First-principles data

indium bismuth oxide (InBiO2) in P6_3/mmc, No. 194, -3.6% biaxial (11-20) strain at constant perpendicular cell length by LDA (VWN) -> near-Fermi-level density of states (DOS, window half-width ≈ 0.2 eV) 0.142 states/eV per atom
Be6Te5O in P31m, No. 157 by DFT (PBEsol) -> longitudinal acoustic velocity (polycrystalline average) 5.045 km/s, transverse wave speed cT in a polycrystalline solid 2.963 km/s, elastic Debye temperature θD 368.0 K
Fe3PtMn2 intermetallic in Cmmm, No. 65 by DFT (PBEsol) (remark: doubtful) -> near-Fermi-level density of states (DOS, window half-width ≈ 0.2 eV) 1.169 states/eV per atom, spin polarisation in the vicinity of the Fermi level -10.81 %, shear modulus (VRH average) 142.8 GPa, Young's modulus (Voigt–Reuss–Hill average) 338.4 GPa, highest spin moment of any atom 1.989 Bohr magnetons, Voigt-Reuss-Hill Poisson ratio ν_VRH 0.185
In4P3Bi in Amm2, No. 38 by DFT-LDA -> average volume per atom 27.6 A^3/atom
potassium rubidium palladium hydride (KRb3Pd2H4) in Amm2, No. 38, [010] axis strained uniaxially by -2.4% by DFT (PBEsol) -> strain energy Es 1.502 meV atom⁻¹, longitudinal stress in uniaxial tension (+) or compression (−) -0.931 GPa
Rb2LiIrI2Br4 in C2/m, No. 12 by DFT (PBEsol) -> largest normal-mode wavenumber at the simulation cell's Brillouin-zone center 277.1 1/cm, energy relative to the composition-weighted average of Rb2LiIrBr6 and Rb2LiIrI6 in their P-3m1 forms 0.020 meV atom⁻¹
epsilon-InSe in P-6m2, -2% uniaxial strain along [0001] by HSE06+D3 -> unit-cell parameter a 4.037 angstrom, unit-cell edge length c 16.78 angstrom, density ρ 5.436 g/cm^3, mean nearest-neighbour distance 2.639 angstrom, d_min(Se–first shell) 2.639 angstrom, distance from Se to its farthest first-shell neighbor 2.640 angstrom [expt.: unstrained InSe (P-6m2): a = 4.005, c = 16.64 Å (X-ray diffraction); unstrained InSe (rhombohedral, R3m): density 5.59 g/cm³]
Ge3Si2C in P3m1 by HISS (remark: without LO-TO splitting) -> ω_max(Γ) 791 1/cm
Ti4Pt4Ge3Si in Pmm2, No. 25 by DFT (PBEsol) -> wavenumber of the lowest-lying optical phonon at the Brillouin zone centre (negative if imaginary) 80.05 1/cm
BaFe2O6 in P-31m by MGGAC (remark: not the ground state; doubtful) -> electron effective mass 2.15 m_e
CsPbCO3F in P-6m2, No. 187 by DFT (PBEsol) (remark: without LO-TO splitting) -> ω_max(Γ) 1412 1/cm [expt.: highest zone-centre phonon 1407 cm⁻¹ (vibrational spectroscopy)]
A15 Mo3Ir, [111] axis strained uniaxially by -1% by r2SCAN meta-GGA -> unit-cell parameter a 4.962 angstrom, density ρ 13.05 g/cm^3, mean nearest-neighbour distance 2.552 angstrom, d_min(Ir–first shell) 2.766 angstrom, distance from Ir to its farthest first-shell neighbor 2.782 angstrom, average transverse strain 0.358 % [expt.: unstrained Mo3Ir (A15, Pm-3n): a = 4.959 Å]
SrCa2PbTe3Se in Pm, No. 6 by AM05 -> energy relative to the composition-weighted average of SrCa2PbTe4 and SrCa2PbSe4 in their P2/m forms 18.85 meV atom⁻¹
tungsten oxide (WO2) in R3m, No. 160 by optB88-vdW -> average volume per atom 11.6 A^3/atom [expt.: WO2 (P21/c): volume 11.09 Å³/atom (diffraction)]
Ti3In in I4/mmm, +2% uniaxial strain along [001] by r2SCAN meta-GGA -> average volume per atom 18.1 A^3/atom
La3Sn intermetallic in Pm-3m, No. 221 by r2SCAN meta-GGA -> near-Fermi-level density of states (DOS, window half-width ≈ 0.2 eV) 1.292 states/eV per atom, direction-averaged Drude plasma frequency 4.223 eV, orientationally averaged ρλ figure of merit 11.25 10⁻¹⁶ Ω m²
TiTaAl4 intermetallic in Amm2, No. 38 by HSE12 -> average volume per atom 15.7 A^3/atom
NbBrCl in P3m1, No. 156 by rVV10 (remark: doubtful: the cells may be in different spin or electronic states, so their differences needn't come from the stated change) -> wavenumber of the lowest-lying optical phonon at the Brillouin zone centre (negative if imaginary) 148.9 1/cm
Mo5RuAgAl intermetallic in Pmm2, No. 25 by HSE06 hybrid DFT -> heat of formation 0.12 eV atom⁻¹
CsKNa2C4 in Pmm2 by r2SCAN meta-GGA -> density ρ 2.510 g/cm^3, mean nearest-neighbour distance 2.094 angstrom, unit-cell parameter a 4.463 angstrom, lattice constant b 5.474 angstrom, unit-cell edge length c 7.203 angstrom, average distance between K and its 10 nearest neighbours 3.385 angstrom
Zr3S4Te2 in P3m1, No. 156 by DFT-LDA -> wavenumber of the lowest-lying optical phonon at the Brillouin zone centre (negative if imaginary) 23.59 1/cm
NiC2N2SeS in Cm, No. 8, [010] axis strained uniaxially by -1.5% by r2SCAN+rVV10 -> total magnetic moment per atom 0.29 μB per atom
radium zirconium oxide (RaZrO3) in Pm-3m, No. 221 by r2SCAN meta-GGA -> low-frequency dielectric constant 48.1
La10MgCd intermetallic in I4/mmm, No. 139 by r2SCAN meta-GGA -> heat of formation -0.07 eV atom⁻¹
SrMgAgZn intermetallic in R3m, No. 160 by r2SCAN meta-GGA -> unit-cell parameter a 4.693 angstrom, unit-cell edge length c 16.35 angstrom, density ρ 4.555 g/cm^3, mean nearest-neighbour distance 2.850 angstrom
Ga4NPAs2 in Pm, No. 6 by rSCAN (remark: doubtful: it includes the strain energy of another functional's geometry) -> heat of formation -0.35 eV atom⁻¹
body-centered cubic Ta, [111] axis strained uniaxially by +2.4% by DFT (PBEsol) (remark: doubtful: two programs disagree under PBEsol) -> electrical resistivity at 300 K 13.7 μΩ·cm [expt.: unstrained Ta (Im-3m): resistivity 12.45 μΩ cm (293 K)]
HgGa2Se4 in P-42m by r2SCAN+D3(BJ) -> heat of formation -0.58 eV atom⁻¹
magnesium zinc oxide (Mg2ZnO3) in Immm, No. 71, [001] axis strained uniaxially by -0.8% by r2SCAN meta-GGA -> unit-cell parameter a 2.991 angstrom, lattice constant b 4.233 angstrom, unit-cell edge length c 8.886 angstrom, density ρ 4.781 g/cm^3, mean nearest-neighbour distance 2.091 angstrom, d_min(Mg–first shell) 2.083 angstrom
calcium magnesium titanium oxide (CaMgTi2O6) in R3, No. 146 by rigid-ion Morse (force field) -> transverse wave speed cT in a polycrystalline solid 4.375 km/s, elastic Debye temperature θD 644.6 K
BaPd2 intermetallic in P6/mmm, No. 191 by DFT (PBEsol) -> compression modulus 64 GPa
manganese telluride (MnTe) in P6_3mc, No. 186, using the CdTe cell parameters by DFT-LDA -> total magnetic moment per atom 2.49 μB per atom